| compound | symmetry | case | theory | V/N [Å3/atom] | experiment |
|---|---|---|---|---|---|
| A15 Nb3Ge | Pm-3n | -1.5% uniaxial strain along [110] | SevenNet-l3i5 (machine-learned potential) | 17.3 | unstrained Nb3Ge (Pm-3n): volume = 17.25 Å³/atom (diffraction) |
| monoclinic ordered BSi1.5Ge0.5P | C2, No. 5 | - | WC | 15.5 | - |
| YPd | Cmcm | - | HSE06 | 22.4 | - |
| InTiF5 | Imm2 | - | SevenNet-0 (machine-learned potential) | 19.9 | - |
| rhombohedral CoRuVSi3 | R3m, No. 160 | - | HISS | 13.6 | - |
| cubic BiOsNb | F-43m, No. 216 | - | r²SCAN | 21.0 | - |
| InGa4PAs4 | R3m | at 2 GPa | PBEsol | 22.6 | - |
| L21 InCu2Sc | - | biaxial ε_∥ = +2%, (001) plane | HSE06 | 16.7 | unstrained InCu2Sc (Fm-3m): volume = 16.09 Å³/atom (diffraction) |